Calculated properties

Formula & Space group & System & Method & Result & measured \\
\hline
orthorhombic KBaMoF$_6$ & Cmcm & - & PBE & net magnetization 0.00 Bohr magnetons per atom & - \\
rhombohedral MnRuCl$_6$ & R-3 & - & r²SCAN+U & site magnetic moment (max.) 4.44 μ_B; μ$_{0M}$ 0.00 T; energy gain of the FM state over the most stable alternative spin configuration -4 meV per magnetic atom & - \\
orthorhombic LaAuAs & Pnma & non-spin-polarized & r2SCAN & theoretical energy gap 0.00 eV & - \\
hexagonal Cs$_2$PaF$_7$ & P6$_3$mc & - & HSE06 & theoretical smallest direct gap 6.66 eV & - \\
Ca2Ir3Pt6B6 & P6/mmm & - & r2SCAN & heat of formation -0.51 eV atom⁻¹ & - \\
CsKHg2F6 & Fm-3m & - & r2SCAN & bulk modulus K 60 GPa & - \\
tetragonal ZrMn$_2$P$_2$ & I4/mmm & double counting: fixed, kelvin: 600 & PBEsol+DMFT at 600 K with a fixed double counting & smaller of the magnetic-ion shares of the valence and conduction band edge states in DMFT, taken as 0 when no gap exists or a wide band sets it 0.0 % & - \\
perovskite BaHfS$_3$ & - & - & PBE & theoretical smallest direct gap 1.28 eV & - \\
orthorhombic CrSeI & Pmmn & - & r²SCAN+rVV10 & frozen-geometry energy gain of ferromagnetic over antiparallel order 0.4 meV per magnetic atom; change in ferromagnetic stabilization energy per 1% increase in volume -0.03 meV per magnetic atom; ferromagnetic moment size normalised to that in the antiparallel configuration 1.00; excess volume ΔV/V of the FM configuration over the antiparallel configuration -0.03 %; absolute value of the change in E(↑↓) − E(↑↑) for a volume expansion of 1% 0.03 meV per magnetic atom; magnitude of the volume change needed to make the two magnetic orders degenerate 13.8 % & - \\
tetragonal HoAu$_3$ & I4/mmm & non-spin-polarized & r2SCAN & crystallographic density D$_x$ 16.05 g/cm3; electronic density of states at the Fermi level N(E$_F$) 0.401 per eV per atom & - \\
tetragonal Tl$_2$AuInS$_4$ & I4/mcm & - & HSEsol & net magnetization 0.00 Bohr magnetons per atom & - \\
CaTiF5 & C2/c & - & r²SCAN+U & average volume per atom 15.0 Å^3/atom & volume 14.94 Å³/atom (293 K, diffraction) \\
orthorhombic La$_3$FeO$_6$ & Cmc2$_1$ & - & r²SCAN+U & heat of formation -3.30 eV atom⁻¹ & - \\
cubic double perovskite Sr$_2$CrNbO$_6$ & - & - & r²SCAN+U & crystallographic density D$_x$ 5.63 g/cm3; E$_{compound}$ − E$_{competing}$ phases -78 meV/atom & - \\
monoclinic AcSiO$_2$N & P2$_1$ & - & r2SCAN & average volume per atom 15.0 Å^3/atom & - \\
NaAgI2 & I-42d & - & r²SCAN+rVV10 & net magnetization 0.00 Bohr magnetons per atom & - \\
β-CuI & P-3m1 & - & a fit to the RPA's screening (on r²SCAN's bands) & range-separation parameter μ 1.26 Å⁻¹ & - \\
tetragonal LiUN$_2$ & I4$_1$/amd & - & r2SCAN & modulus of rigidity 69 GPa; Young's modulus of elasticity 181 GPa & - \\
rhombohedral LiLuTi$_2$O$_6$ & R3 & - & r2SCAN & average volume per atom 11.1 Å^3/atom & - \\
monoclinic Sr$_5$Cr$_3$Ru$_3$O$_{17}$ & Cm & - & r2SCAN & heat of formation -2.23 eV atom⁻¹ & - \\
trigonal LiBe$_3$CrS$_5$ & P3m1 & - & PBE & average volume per atom 15.0 Å^3/atom & - \\
cubic PtBe$_4$Al & F-43m & - & r2SCAN & net magnetization 0.00 Bohr magnetons per atom & - \\
Li2Fe3Ni9P7 & P-6 & - & r2SCAN & average volume per atom 11.7 Å^3/atom & - \\
rhombohedral perovskite CsGeCl$_3$ & - & - & DD-RSH-CAM with spin-orbit coupling & theoretical energy gap 2.96 eV & - \\